Calculated properties

When β-brass (CuZn) (Pm-3m) (at 2.5 GPa) is calculated with PBE, the volume is 12.7 Å³ per atom. When CuZn (Pm-3m) at ambient pressure is measured, the volume is 12.77 Å³/atom (diffraction). We ran rSCAN on Pb3HgMgTe5 (R3m) (at 6 GPa) and found that its volume is 28.7 Å³ per atom. We ran rev-vdW-DF2 on SnGeBi2Te5 (R3m) (+2.4% biaxial strain in the (0001) plane) and found that its volume is 33.9 Å³ per atom. We ran PBE+D3(BJ) on SiC3 (Pmm2) (at 8 GPa) and found that its volume is 10.1 Å³ per atom. When Pb2NiSe2Te (P3m1) is calculated with vdW-DF-cx, the volume is 24.7 Å³ per atom. We ran MACE-MPA-0+D3(BJ) (machine-learned potential) on YLuAl2O6 (P-3m1) (+3.6% uniaxial strain along [0001]) and found that its volume is 11.6 Å³ per atom. We ran SevenNet-l3i5 (machine-learned potential) on HfTiVN3 (P-3m1) (P-3m1 order with 0% unlike pairs) and found that its volume is 10.1 Å³ per atom. When ordered In0.25Ga0.75Se0.5S0.5 (P3m1) (+2.4% biaxial strain in the (0001) plane) is calculated with PBE+D3(BJ), the volume is 25.1 Å³ per atom. When Ta4FeTe4Se4 (F-43m) is calculated with PBEsol (remark: not the ground state), the volume is 24.0 Å³ per atom. We ran PBEsol on Cu2FI (P3m1) and found that its volume is 18.5 Å³ per atom. We ran SevenNet-0+D3(BJ) (machine-learned potential) on ordered Sn0.5Ge0.25Si0.25O2 (Pm) (-0.75% biaxial strain in the (001) plane) and found that its volume is 10.5 Å³ per atom. We ran PBEsol on TaW (R-3m) and found that its volume is 17.1 Å³ per atom. When In4Al2P3Sb3 (Cm) (-1.5% biaxial strain in the (001) plane) is calculated with PET-OMat-S (machine-learned potential), the volume is 28.4 Å³ per atom. When α-lanthanum metaborate (-1.2% biaxial strain in the (001) plane) is calculated with PBEsol, the volume is 10.3 Å³ per atom. Measurements on unstrained LaB3O6 (C2/c) find a volume of 10.60 Å³/atom (diffraction). When B2 ScRu (Pm-3m) is calculated with PBE, the volume is 16.5 Å³ per atom. Experiment gives ScRu (Pm-3m) a volume of 16.43 Å³/atom (diffraction). We ran PBEsol on CdZnO2 (P3m1) and found that its volume is 14.0 Å³ per atom.